Calculated properties

| Formula | Space group | Theory | Volume [Å³/atom] | measured |
|---|---|---|---|---|
| Al2GaIn | Pm | PET-OMat-S (machine-learned potential) | 20 | - |
| WK2O4 | C2/m | DFT-PBEsol | 18 | volume = 18.36 Å³/atom (diffraction) |